Simulation summary

* trigonal Sc2SiH2 in P-3m1: r2SCAN cell volume per atom 13.1 A^3/atom
* triclinic NbS2F2 in P-1: r²SCAN+rVV10 cell volume per atom 16.6 A^3/atom
* tetragonal TiPd3 in I4/mmm: r2SCAN cell volume per atom 14.8 A^3/atom; vs experiment: TiPd3 (Pm-3m): volume 13.94 Å³/atom (diffraction)
* tetragonal Hf3Nb4Ag in P4/mmm: r2SCAN cell volume per atom 19.4 A^3/atom
* tetragonal Mg3Rh2Hg in P4/mmm: r2SCAN cell volume per atom 16.4 A^3/atom
* monoclinic La2NiFeO6 in C2/m: r2SCAN cell volume per atom 11.7 A^3/atom
* ThSiO4 in P21/c: r2SCAN cell volume per atom 12.4 A^3/atom; vs experiment: volume 12.38 Å³/atom (diffraction)
* YRhPdPb in F-43m: r2SCAN cell volume per atom 19.4 A^3/atom
* orthorhombic Cs4SnSiP4 in I222: r2SCAN cell volume per atom 35.5 A^3/atom
* tetragonal BaZn8S9 in P-4m2: r2SCAN cell volume per atom 20.4 A^3/atom
* monoclinic Pb2(I2)(CO3)2 in P2_1/c: r²SCAN+rVV10 cell volume per atom 19.4 A^3/atom
* trigonal TcRh3 in P-3m1: r2SCAN cell volume per atom 13.8 A^3/atom
* hexagonal LiGa2 in P6/mmm: PBE cell volume per atom 17.4 A^3/atom
* monoclinic CaCo2O4 in P2_1/m: r²SCAN+U cell volume per atom 10.7 A^3/atom
* B1 InP: r2SCAN cell volume per atom 20.7 A^3/atom; vs experiment: InP (F-43m): volume 25.03 Å³/atom (diffraction)
* WAl5 in P6322: r2SCAN cell volume per atom 15.1 A^3/atom